## SrCaSn2O6 (#123)
PBE results
V/N: 13.6 Å3/atom

## W2Mo2S3Se5 (#156), under 8 GPa
PET-OMAD-S+D3(BJ) (machine-learned potential) results
V/N: 16.4 Å3/atom

## SnWO5 (#26), (100) biaxial strain, ε = -1.6%
MACE-MPA-0 (machine-learned potential) results
remark: doubtful: it relaxed to a cell whose proportions differ from the given one's by over 8%
V/N: 19.1 Å3/atom

## WSeTe (#187), (0001) biaxial strain, ε = +2%
PBE+D3(BJ) results
V/N: 22.7 Å3/atom

## γ-Zn3P2O8 (P21/c), +2% uniaxial strain along [010]
PET-OMAD-S (machine-learned potential) results
V/N: 12.4 Å3/atom
experiment: unstrained Zn3P2O8 (C2/c): volume 12.80 Å³/atom (diffraction)

## TaMoC2 (P4/mmm)
PET-OMat-S (machine-learned potential) results
V/N: 10.8 Å3/atom

## Cd4SSeTe2 (#6)
Stillinger-Weber (force field) results
V/N: 29.9 Å3/atom

## Tl2Pb2CuO6 (#139), under 5 GPa
r²SCAN results
V/N: 14.3 Å3/atom